Computed values

Ga2 N1 P1 (space group P-6m2) by DFT (LDA) → atomic volume 18.9 Å³ per atom
C1 In2 S1 (space group P3m1) by DFT (LDA) → atomic volume 20.3 Å³ per atom
C1 Si2 Sn1 (space group Pmm2), pressure: 3 GPa by PET-OMAD-S (machine-learned potential) → atomic volume 16.9 Å³ per atom
Au1 Pb4 Rh1 (space group I422) by DFT-PBEsol → atomic volume 23.6 Å³ per atom
Au1 C2 N2 Rb1 (space group R-3) by revPBE → atomic volume 29.3 Å³ per atom [observed: Au1 C2 N2 Rb1 (C2/c): volume = 22.07 Å³/atom (diffraction)]
Al2 Ga1 N4 Sc1 (space group P3m1) by DFT-PBE → atomic volume 11.9 Å³ per atom
Ge1 O6 Si1 Zr1 (space group P2) by rigid-ion Morse (force field) → atomic volume 19.0 Å³ per atom
C1 Hf2 N3 W2 (space group P-6m2) by DFT-PBEsol → atomic volume 10.9 Å³ per atom
ZrNi4Zn (space group F-43m), +0.8% biaxial strain in the (110) plane by vdW-DF-cx → atomic volume 12.6 Å³ per atom
rhombohedral Bi2Te3 (space group R-3m) by DFT (r2SCAN) → atomic volume 33.8 Å³ per atom [observed: volume = 33.87 Å³/atom (diffraction)]
Bi1 In1 (space group R-3m) by MACE-MPA-0 (machine-learned potential) → atomic volume 30.4 Å³ per atom [observed: Bi1 In1 (P4/nmm): volume = 29.88 Å³/atom (diffraction)]
Co1 Ni1 Sc1 Y1 (space group Pmc21) by SevenNet-0 (machine-learned potential) (remark: doubtful: it relaxed to a cell whose proportions differ from the given one's by over 8%) → atomic volume 18.4 Å³ per atom
As3 Na1 Ni1 O9 (space group P-6c2) by PBE+U → atomic volume 14.9 Å³ per atom
Cr1 N5 Ti3 Zr1 (space group I4mm) by DFT-PBEsol → atomic volume 9.8 Å³ per atom
FeOCl-type ZrNBr, (001) plane strained biaxially by -0.8% by PBE+D3(BJ) → atomic volume 21.2 Å³ per atom [observed: unstrained ZrNBr (Pmmn): volume = 21.37 Å³/atom (diffraction)]
Pb2HfTiO6 (space group R3m) by DFT-PBEsol → atomic volume 13.2 Å³ per atom
body-centered cubic Au by r2SCAN+rVV10 → atomic volume 17.4 Å³ per atom [observed: Au (Fm-3m): volume = 16.88 Å³/atom (293 K, diffraction)]
NaPbI3 (space group Pm-3m) by DFT-PBE → atomic volume 51.3 Å³ per atom
Cd2 Mg1 S1 Te2 (space group Imm2) by PET-OMat-S (machine-learned potential) → atomic volume 31.7 Å³ per atom
Cr1 Na1 O2 (space group C2/m), (001) plane strained biaxially by -1.5% by DFT-PBEsol → atomic volume 9.8 Å³ per atom
Co3 Ni2 Si10 (space group I4/mmm) by DFT-PBE → atomic volume 12.9 Å³ per atom
Hg2 Sr1 Tl1 (space group Fm-3m) by DFT (LDA) → atomic volume 24.6 Å³ per atom
Ti2PdPt (space group Pmm2) by DFT-PBEsol → atomic volume 15.1 Å³ per atom
Al2 B3 Ga1 N6 (space group P-6m2) by r2SCAN+D3(BJ) → atomic volume 12.5 Å³ per atom